{"formula": "1T'-tantalum(IV) telluride", "case": "pressure: 6 GPa", "xc": "LDA", "density of states within about 0.2 eV of the Fermi level [states/eV per atom]": 0.361}
{"formula": "Ni8Li", "sg": "I4/mmm", "xc": "HSE06", "calculated band gap [eV]": 0.0}
{"formula": "FeCo2Ga4", "sg": "I4/mmm", "xc": "PBEsol", "remark": "doubtful", "density of states within about 0.2 eV of the Fermi level [states/eV per atom]": 0.576}
{"formula": "CdAlSbSe", "sg": "R3m", "xc": "PET-OMat-S (machine-learned potential)", "shear modulus (Hill average) [GPa]": 20.77, "Young's modulus (Hill average) [GPa]": 54.05, "elastic constant C11 [GPa]": 76.11, "elastic constant C12 [GPa]": 30.81, "elastic constant C13 [GPa]": 26.90, "elastic constant C33 [GPa]": 86.73}
{"formula": "B5AlN4P2", "sg": "R3", "xc": "HSE06", "calculated smallest direct gap [eV]": 3.637}
{"formula": "MnPtAu2", "sg": "P4/mmm", "xc": "r²SCAN", "remark": "not the ground state; without LO-TO splitting", "top optical phonon [cm-1]": 184}
{"formula": "calcium astatide", "sg": "P-3m1", "xc": "CAM-B3LYP", "calculated smallest direct gap [eV]": 6.569}
{"formula": "FeCo3", "sg": "P4/mmm", "xc": "HISS", "remark": "not the ground state", "net moment [μB/atom]": 1.2}
{"formula": "Sc2GeO5", "sg": "C2/c", "case": "uniaxial strain ∥ [010]: +2%", "xc": "SG4", "remark": "doubtful", "hole mass (harmonic mean over directions) [m_e]": 2.659}
{"formula": "Au3Cd", "sg": "I4/mmm", "case": "+2% uniaxial strain along [110]", "xc": "BEEF-vdW", "volume [Å³/atom]": 19, "measured": "unstrained Au3Cd (P4/mmm): volume 17.46 Å³/atom (diffraction)"}
{"formula": "nickel monosilicide", "sg": "Pmmn", "case": "[010]–[100] shear strain: +5.4%", "xc": "optPBE-vdW", "calculated band gap [eV]": 0.0, "measured": "unstrained NiSi (Pnma): band gap 0 eV (a metal, no gap)"}
{"formula": "C9H8BrNO", "sg": "P-1", "case": "pressure: 8 GPa", "xc": "MACE-MPA-0+D3(BJ) (machine-learned potential)", "remark": "without LO-TO splitting", "top optical phonon [cm-1]": 3238}
{"formula": "LaScAl2O6", "sg": "P-3m1", "case": "+1.5% uniaxial strain along [11-20]", "xc": "r²SCAN", "lattice constant a [Å]": 3.449, "lattice constant c [Å]": 11.44, "density [g/cm³]": 4.659, "mean distance to the nearest neighbour [Å]": 1.925, "shortest distance from Sc to its first shell of neighbours [Å]": 2.173, "longest distance from Sc to its first shell of neighbours [Å]": 2.198}
{"formula": "Ni7Si", "sg": "P-6m2", "xc": "PET-OMat-S (machine-learned potential)", "energy of formation [eV/atom]": -0.2}
{"formula": "HfIr6Sn", "sg": "Amm2", "xc": "TASK", "density of states within about 0.4 eV of the Fermi level [states/eV per atom]": 0.667}
{"formula": "In2Cu2Hf2Se5S", "sg": "Pm", "case": "+3% uniaxial strain along [100], other dimensions held", "xc": "HSE06", "calculated smallest direct gap [eV]": 1.073}
{"formula": "Zr2BC", "sg": "Cmcm", "case": "lattice parameters set to Zr2BN values", "xc": "r²SCAN", "elastic Debye temperature [K]": 685.9}
{"formula": "Ir2AgCu3Al2", "sg": "R3m", "case": "(0001) in-plane biaxial strain of +2%", "xc": "optB88-vdW", "density of states within about 0.2 eV of the Fermi level [states/eV per atom]": 0.427}
{"formula": "Fe6CoRh", "sg": "P-4m2", "xc": "optPBE-vdW", "density of states within about 0.4 eV of the Fermi level [states/eV per atom]": 0.902, "spin polarisation near the Fermi level [%]": -13.32, "largest spin moment on one atom [μB]": 2.532}
{"formula": "TiSnTaSe6", "sg": "P3m1", "xc": "r2SCAN+rVV10", "volume [Å³/atom]": 24}
{"formula": "CaF2", "sg": "Fm-3m", "case": "+1% uniaxial strain along [111], other dimensions held", "xc": "PBEsol", "calculated smallest direct gap [eV]": 7.441, "measured": "unstrained CaF2 (Fm-3m): smallest direct gap 12.1 eV (far-UV reflectance)"}
{"formula": "Mn4FeRu3Ni4Ga4", "sg": "P-43m", "xc": "AM05", "density of states within about 0.4 eV of the Fermi level [states/eV per atom]": 0.738, "spin polarisation near the Fermi level [%]": 47.92, "largest spin moment on one atom [μB]": 3.040}
{"formula": "AlHf2NbO8", "sg": "I-4m2", "case": "(001) in-plane biaxial strain of -1.6%", "xc": "AM05", "volume [Å³/atom]": 12}
{"formula": "Y2S2Se", "sg": "Immm", "xc": "HSE06", "calculated band gap [eV]": 2.8}